DFT results

* Co3 Fe1 Mn1 (P2/m, monoclinic): r²SCAN maximum atomic magnetic moment μ_max 3.38 Bohr magnetons, spontaneous magnetization 2.36 T, spin polarization ratio at the Fermi energy (absolute value) 7 %, E(lowest non-FM order) − E(FM) 146 meV per magnetic atom
* Ag1 Lu4 Na3 O8 (R-3m, rhombohedral): HSE06 V/N 13.4 Å³ per atom
* Cl1 Na1 O4 (I41/a, tetragonal): HSE06 V/N 13.3 Å³ per atom; vs measured: Cl1 Na1 O4 (Cmcm): volume = 13.58 Å³/atom (diffraction)
* Ag1 Cl2 (Pbca, orthorhombic): PBE mass density 3.70 g cm⁻³, E_hull (compound itself excluded from the hull) 20 meV atom⁻¹, E_coh per atom 2.16 eV atom⁻¹, N(E_F) 0.85 per eV per atom
* CoNiAl2 (Fm-3m): PBE V/N 11.9 Å³ per atom
* Au1 Ca1 P1 (P63/mmc, hexagonal): PBEsol net spin moment 0.00 μB per atom
* F4 Ga1 Tl1 (P4/mbm, tetragonal): PBEsol mass density 6.58 g cm⁻³
* ThIr2As2 (P4/nmm): PBE V/N 18.7 Å³ per atom